Computed values

Within the study of a defect (r2SCAN, against HSE06's band edges, with one trapped carrier's self-interaction removed), copper replacing zinc (Cu_{Zn}) in triclinic GaZn3AgS5 (P1, No. 1) is found to have a defect formation energy at mid-gap under the most favorable growth conditions of -0.06 eV.

Within HSE06+D3, rhombohedral InAsO3 (R3m, No. 160) is found to have a calculated smallest direct gap of 5.29 eV, a calculated band-gap energy (incl. SOC) of 4.54 eV, a volumetric mass density of 5.21 g/cc and a ΔE vs. competing phases of 48 meV atom⁻¹.

monoclinic CdIr3La6 (P21/m, No. 11) was studied in r2SCAN+rVV10 (remark: with most of the surface rearranged), where its elongation of the Wulff shape equals 1.25, its flatness of the equilibrium crystal habit equals 1.091, its surface area fraction of the dominant form on the equilibrium crystal shape equals 25 %, its weighted surface energy of the Wulff shape equals 0.85 J/m2, its formation energy ΔE_f for a 5 nm crystallite equals -0.389 eV per atom and its sphericity of the Wulff shape equals 0.90.

Within r2SCAN+rVV10, against HSE06's band edges, interstitial O in ZrSe2 (P-3m1) is found to have an acceptor level above the VBM of 0.79 eV and a deepest defect level measured from the nearest band edge of 0.17 eV.

rhombohedral TaGaO3 (R-3, No. 148) was studied in r2SCAN+rVV10, where its magnetic moment equals 0.00 μB per atom.

triclinic V7OsLa8O32(100) (P1, No. 1) was studied in DFT (r2SCAN), where its surface energy σ equals 0.56 J/m2.

Fe2Al3 (I4/mmm) was studied in DFT (PBEsol), where its shear modulus equals 102 GPa and its Young's modulus E equals 254 GPa.

Within r2SCAN+rVV10, cubic AlRbO2 (Fd-3m, No. 227) is found to have an energy of the next band above the CBM at the same k-point, relative to the CBM of 2.88 eV, a minimum VB1–VB2 splitting over states near the VBM of 0.00 eV, a lowest hole effective mass in any crystal direction of 1.99 m₀, a maximum eigenvalue of the hole effective-mass tensor of 1.99 m₀, a magnitude of the exchange splitting of the valence band edge of 0.00 eV and a splitting between the top two valence bands at the VBM of 0.79 eV.

hexagonal ZnSe(11-21) (P63mc, No. 186) was studied in r2SCAN+rVV10, where its surface energy σ equals 0.60 J/m2. Experimentally, ZnSe (F-43m) has a surface energy of 0.6 J/m² ((110) face, fracture energy, fracture experiments).

Within DFT (r2SCAN), tetragonal Au3KGe (P4/nmm, No. 129) is found to have a bulk modulus B_0 of 63 GPa.

Within DFT (r2SCAN), the (001) surface of YMoN3 (Pna21) (remark: may be polar) is found to have a surface energy σ of 1.68 J/m2.

trigonal Rh2Ba9Na3 (P-3m1, No. 164) was studied in DFT (r2SCAN), where its E_form equals -0.16 eV per atom.

Within r2SCAN+rVV10, hexagonal Zr2Sc3Sb3 (P63/mcm, No. 193) is found to have a γ (most stable face and termination) of 0.92 J/m2 and a work function of the most stable termination of the lowest-energy surface of 3.85 eV.

tetragonal CdAg2SiTe4(211) (I-4, No. 82) was studied in r2SCAN+rVV10, where its surface energy σ equals 0.47 J/m2.

hexagonal NbP (P-6m2, No. 187) was studied in DFT (r2SCAN), where its shear modulus equals 119 GPa and its Young's modulus E equals 296 GPa.

A neutral In vacancy in CuInSnS4 (I-4) was studied in DFT (r2SCAN), where its vacancy-induced change in total magnetic moment equals 3 μB.

rhombohedral GaPt3Mg2 (R-3m, No. 166) was studied in r2SCAN, harmonic, where its lowest zone-centre optical mode frequency calculated with r2SCAN (negative if imaginary) equals -20 cm-1, its r2SCAN wavenumber of the highest optical mode at Γ excluding the non-analytical term equals 304 cm-1, its ω_min at cell-doubling q-points (r2SCAN, negative if imaginary) equals -25 cm-1, its frequency of the most unstable phonon mode from r2SCAN (negative, or 0 if all modes are stable) equals -25 cm-1 and its highest phonon frequency calculated with r2SCAN equals 304 cm-1.

NdAg3Te3 (R-3) was studied in hybrid DFT (HSE06) (remark: 4f levels left out), where its calculated smallest direct gap equals 1.80 eV and its calculated band-gap energy (incl. SOC) equals 1.40 eV.

Ni2Si (P-62m) was studied in DFT (r2SCAN), where its volumetric mass density equals 7.52 g/cc, its ΔE vs. competing phases equals -41 meV atom⁻¹, its cohesive energy equals 5.17 eV per atom and its DOS(E_F) equals 0.30 per eV per atom. When Ni2Si (orthorhombic, Pnma) is measured, the density is 7.4 g/cm³ (298 K).

Within DFT (PBEsol), tetragonal Os2Ta (I41/amd, No. 141) is found to have an average volume per atom of 15.1 Å³ per atom.

Within DFT (r2SCAN), a neutral vacancy on the oxygen sublattice (V_{O}) in orthorhombic Nb5Sr5O17 (Pnnm, No. 58) (O-rich limit) is found to have an E_f of 5.74 eV.

orthorhombic Sc3Sb2S (Immm, No. 71) was studied in DFT (r2SCAN), where its magnetic moment equals 0.00 μB per atom.

Within r2SCANh, antiperovskite Ca3SnO (Pm-3m) is found to have an E_form of -1.81 eV per atom.

Within DFT (r2SCAN), orthorhombic VSn7O16(010) (Immm, No. 71) is found to have a surface energy σ of 1.15 J/m2.

The (01-12) surface of RbGa7 (R-3m) was studied in DFT (r2SCAN), where its surface energy σ equals 0.53 J/m2.

Within derived from HSE06, and from the study of doping limits (r2SCAN, against HSE06's band edges), tetragonal Sn2CdBeP4 (I-42m, No. 121) is found to have a separation of the n-type and p-type Fermi-level pinning energies of 1.31 eV.

Within r2SCAN+rVV10, Cu2ZnSiSe2S2 (P1) is found to have a shear modulus of 35 GPa and a Young's modulus E of 92 GPa.

Interstitial nitrogen (N_{i}) in theta-Al2Cu (I4/mcm, No. 140) was studied in DFT (r2SCAN), where its binding energy for single-N insertion equals 1.40 eV, its lattice volume expansion due to a single nitrogen interstitial equals 6.5 Å^3 and its change in the cell's net magnetic moment due to a single nitrogen interstitial equals 0.00 μB.

Within a hybrid's calculation of manganese's light (HSE06 ΔSCF on r2SCAN+U's structure, scaled to measurement), cubic WCaBa2O6 is found to have a Mn²⁺ photoluminescence (PL) energy of 1.95 eV.

Within r2SCAN+rVV10, a neutral Cd vacancy in Cd4ZnS5 (I-4) is found to have a vacancy-induced change in total magnetic moment of 0.00 μB.

Within r2SCAN+U, CaCoSi4O10 (P4/ncc) is found to have a shear modulus of 36 GPa and a Young's modulus E of 97 GPa.

Within r2SCAN+U+rVV10, orthorhombic NiFeO5P (Pnma, No. 62) is found to have a bulk modulus B_0 of 158 GPa.